Calculated properties

According to DFT-PBEsol, HfO₂ [P4₂/nmc] (remark: doubtful: two programs disagree under PBEsol) has a static ε_r of 82. As measured, HfO2 (phase not stated) has a static permittivity of 25 (298 K).

According to DFT-PBEsol, BeZn3Se4 [P-43m] has a static ε_r of 10.

According to DFT-PBEsol, CdBaB₂O₅ [C2] has a static ε_r of 10.

According to DFT-r2SCAN, chalcopyrite AgGaS2 [I-42d] (-1.5% biaxial strain in the (001) plane) has a static ε_r of 9. Experiment gives unstrained AgGaS2 (I-42d) a static permittivity of 8.41 (average over crystal directions).

At the DFT-r2SCAN level, InCd₂NaSe₂S₂ [Fmm2] shows a static ε_r of 9.

According to DFT-PBEsol, CaSrNI [P3̄m1] has a static ε_r of 15.

At the DFT-PBEsol level, TaYN₂O [Pmc2₁] shows a static ε_r of 43.

At the DFT-r2SCAN level, Mg2LuNbO6 [R3] shows a static ε_r of 17.